| Crystal | Space group | measured | Method | Volume [Å³/atom] |
|---|---|---|---|---|
| orthorhombic gadolinium orthoferrite | - | volume = 11.50 Å³/atom (diffraction) | revPBE | 11.9 |
| MnSO4 | Cmcm | volume = 12.09 Å³/atom (diffraction) | PBE+U | 12.8 |
| ilmenite nickel titanate | R-3, rhombohedral | volume = 10.08 Å³/atom (diffraction) | optB86b-vdW | 10.0 |
| BBe2HO4 | Pbca, orthorhombic | volume = 8.26 Å³/atom (diffraction) | HSE06+D3 | 8.0 |
| hcp Mg | P63/mmc | volume = 23.24 Å³/atom (diffraction) | B3LYP | 23.0 |
| AlB2-type manganese diboride | - | volume = 7.92 Å³/atom (diffraction) | vdW-DF3-opt2 | 7.6 |
| ytterbium orthovanadate | I41/amd, tetragonal | volume = 12.87 Å³/atom (diffraction) | r²SCANh | 12.8 |
| CsSbSe2 | P21/c | volume = 35.65 Å³/atom (diffraction) | PBE+D3 | 35.1 |